[r2SCAN] LaPt2Ge3 (I4/mmm): atomic volume = 19.8 Å³/atom
[HSE06+D3] TaSe₇F₄₈ (R3̄): atomic volume = 14.9 Å³/atom
[r2SCAN+rVV10] Ba₂CuO₂Cl (R3̄m): atomic volume = 24.6 Å³/atom [experiment: volume = 24.99 Å³/atom (diffraction)]
[r2SCAN+rVV10] Al2CO (P63mc): atomic volume = 9.8 Å³/atom
[r2SCAN] orthorhombic Cu₂GeSe₃: atomic volume = 21.6 Å³/atom [experiment: Cu2GeSe3 (Cc): volume = 21.48 Å³/atom (293 K, diffraction)]
[r2SCAN+U] RbBrF₄ (I4/mcm): atomic volume = 19.6 Å³/atom
[r2SCAN] Ag₂CdSiTe₄ (I4̄): atomic volume = 31.6 Å³/atom
[r2SCAN] CdGa₄Sb₄S (Cm): atomic volume = 28.1 Å³/atom
[r2SCAN+rVV10] MnReF₆ (R3̄): atomic volume = 13.1 Å³/atom
[r2SCAN] CuGaOS (P4/nmm): atomic volume = 15.2 Å³/atom
[r2SCAN+rVV10] Y₃SnC (Pm3̄m): atomic volume = 23.1 Å³/atom
[HSE06] monoclinic fergusonite LuNbO₄: atomic volume = 11.9 Å³/atom
[r2SCAN] CuGa₁₅Si₁₆O₄₈ (Cm): atomic volume = 11.4 Å³/atom
[r2SCAN+rVV10] ordered Mg₀.₇₅Zn₀.₂₅Te (Pmn2₁): atomic volume = 32.1 Å³/atom
[r2SCAN+rVV10] TaMn3 (P3m1): atomic volume = 13.8 Å³/atom
[r2SCAN] Ti₁₆Ge₈Si₂₄C (P1), NM calculation: atomic volume = 14.2 Å³/atom
[r2SCAN0] Sr₇Zr₈Sn(BO₃)₁₆ (R3̄): atomic volume = 12.1 Å³/atom
[r2SCAN+U] RbBa₂Cr₂F₁₁ (I4/mmm): atomic volume = 16.8 Å³/atom
[B3LYP] Ba₇ScW₈O₃₂ (P1): atomic volume = 17.2 Å³/atom
[r2SCAN+U] Zr15VO32 (P1): atomic volume = 11.7 Å³/atom
[PBEsol] Tb₁₆WP₁₅ (Im3̄m): atomic volume = 22.4 Å³/atom
[r2SCAN0] Ca8Pt6SbBF48 (R-3), no spin: atomic volume = 14.0 Å³/atom
[r2SCAN] Mg₂Zr (I4/mmm), NM calculation: atomic volume = 22.2 Å³/atom
[r2SCAN] LaIrIn2 (Cmcm): atomic volume = 23.4 Å³/atom